Computed values

Q: What does r²SCAN give for CaSe₂Y (R3̄m) (+3% biaxial strain in the (0001) plane)?
A: The DOS within ~0.2 eV of EF is 0.408 states/eV per atom, the mean Fermi velocity ⟨vF⟩ is 5.847 10⁵ m/s, the E_strain is 14.79 meV per atom and the mean biaxial stress (tension positive) is 3.116 GPa.

Q: What does r²SCAN give for Be₇MgS₅Se₃ (P3m1)?
A: The CBM effective mass is 0.51 m_0.

Q: What does PBEsol give for PtFeCo6 (Cmmm)?
A: The lowest Γ-point phonon frequency excluding acoustic modes (imaginary reported as negative) is 95.07 cm⁻¹.

Q: What does LDA give for Ge5S3Se2 (Immm)?
A: The theoretical band gap is 0.00 eV.

When C8H8Fe2N8O4S2 (P-1) at ambient pressure is measured, the volume is 12.20 Å³/atom (183 K, diffraction).
Q: What does PET-OMat-S+D3(BJ) (machine-learned potential) give for C₈H₈Fe₂N₈O₄S₂ (P1̄) (at 0.5 GPa)?
A: The volume is 12.2 Å3/atom.

Q: What does PET-OMAD-S (machine-learned potential) give for ZrTaSi (I4/mmm)?
A: The E_f is -0.77 eV/atom.

Q: What does mBJ give for tantalum(V) oxide (C2/m)?
A: The hole effective mass (harmonic mean over directions) is 1.666 m_0.

Q: What does PBEsol give for O₈Pb₂V₃ (C2/m) (on the lattice of Pb2Ti3O8)?
A: The DOS within ~0.4 eV of EF is 0.554 states/eV per atom, the near-EF spin polarization is 94.79 % and the highest spin moment of any atom is 0.824 μ_B.